PET-OMAD-S (machine-learned potential) run on B2 AuCd in Pm-3m, -0.5% biaxial strain in the (110) plane finished: volume = 18.2 Å³ per atom [lab value: unstrained AuCd (Pm-3m): volume 18.30 Å³/atom (diffraction)]
PET-OMAD-S+D3(BJ) (machine-learned potential) run on LiAlH4 in I41/a, +2% uniaxial strain along [001] finished: energy relative to the unstrained cell = 0.497 meV/atom, uniaxial stress, positive in tension = 0.995 GPa
WC run on Ba2CaOsO6 in Fm-3m, +1% biaxial strain in the (111) plane, other dimensions held (remark: not the ground state) finished: net magnetic moment = 0.16 μB per atom
PBE+D3(BJ) run on In2SeS in P-6m2 finished: formation energy = -0.53 eV per atom
DFT-PBEsol run on SnHfSi2O8 in Imm2 finished: volume = 10.1 Å³ per atom
rev-vdW-DF2 run on Mo3ReS6Se2 in P3m1 finished: formation energy = -0.83 eV per atom
DFT-PBE run on α-CdSO4, +3% biaxial strain in the (001) plane, other dimensions held finished: lowest optical phonon at the zone centre (negative if imaginary) = 62.57 cm⁻¹
DFT-PBE run on ordered Sn0.1Si0.9 in I-4 finished: volume = 21.7 Å³ per atom
DFT-PBE run on Fe3Co4Pt5 in Pmmm finished: net magnetic moment = 1.48 μB per atom
DFT-PBEsol run on BaMnSb2 in I4/mmm, +0.5% uniaxial strain along [110] finished: volume = 29.0 Å³ per atom [lab value: unstrained BaMnSb2 (I4/mmm): volume 31.22 Å³/atom (diffraction)]
PBE+D3(BJ) run on SmSI-type HfNCl (remark: without LO-TO splitting) finished: highest zone-center phonon frequency = 628 cm⁻¹ [lab value: highest zone-centre phonon 633 cm⁻¹ (Raman spectroscopy)]
DFT-PBE run on HfSi2Ge3 in P3m1 (remark: doubtful: the gap is so narrow that the bands may be inverted) finished: hole mass (harmonic mean over directions) = 0.257 m_e
GW (G₀W₀@PBE) run on CaMgS2 in R-3m finished: calculated smallest direct gap = 4.918 eV
DFT-HSE06 run on Li4Co3OF8 in Cm finished: net magnetic moment = 0.56 μB per atom
HSE06@PBE run on AlNbO4 in I41/a finished: calculated smallest direct gap = 5.093 eV
SCAN run on WMoC in Pnc2 finished: density of states within about 0.4 eV of the Fermi level = 0.499 states/eV per atom
DFT-PBE run on Hf2TiNbO8 in P2/m finished: volume = 12.1 Å³ per atom
DFT-PBEsol run on Rb4PtPdC4 in P-3m1 finished: mean electron effective mass = 0.35 electron masses
PW91 run on ordered W0.5Mo0.5Se2, two-dimensional structure finished: ionization potential = 5.03 eV
DFT-PBEsol run on PdCo3 in Cmmm finished: net magnetic moment = 1.36 μB per atom
r²SCAN+D3(BJ) run on SiSe2 in I-42d finished: lowest optical phonon at the zone centre (negative if imaginary) = 75.30 cm⁻¹
HSE06@PBE run on LiBiO3 in R-3 finished: calculated smallest direct gap = 2.765 eV [lab value: LiBiO3 (Pccn): optical gap 1.8 eV (diffuse reflectance)]
PBE+rVV10L run on ordered GaSe0.75S0.25 in P3m1 (remark: doubtful: it includes the strain energy of another functional's geometry) finished: formation energy = -0.58 eV per atom
r²SCAN+D3(BJ) run on In3GaAs2Sb2 in R3m (remark: doubtful: it includes the strain energy of another functional's geometry) finished: formation energy = -0.25 eV per atom
DFT-PBE run on Ti5Nb in Pmmm, +2.4% biaxial strain in the (010) plane, other dimensions held finished: density of states within about 0.2 eV of the Fermi level = 1.872 states/eV per atom, mean in-plane stress, positive in tension = 5.349 GPa
PET-MAD-S 1.6 (machine-learned potential) run on LaAgZn in P-6m2, -1% uniaxial strain along [11-20] finished: volume = 23.6 Å³ per atom
DFT (LDA) run on Sc3HfCu8 in R3m finished: volume = 13.9 Å³ per atom
DFT-PBEsol run on ordered Ta0.5Nb0.5N in P-6 finished: volume = 11.2 Å³ per atom
PBE+U run on Mn3Ta4O13 in Cm finished: volume = 14.8 Å³ per atom
DFT-PBE run on SrPbTi2O6 in Cmcm finished: hole mass (harmonic mean over directions) = 0.560 m_e
r²SCAN+D4 run on BiSb3Te6 in R3m (remark: doubtful: the gap is so narrow that the bands may be crossed or inverted) finished: calculated band gap = 0.14 eV [lab value: BiSb3Te6 (alloy, R-3m): band gap 0.17 eV (FTIR absorption edge)]
PET-OMat-S (machine-learned potential) run on Nb3Co3Ge2Si in P-62m finished: elastic constant C44 = 120.0 GPa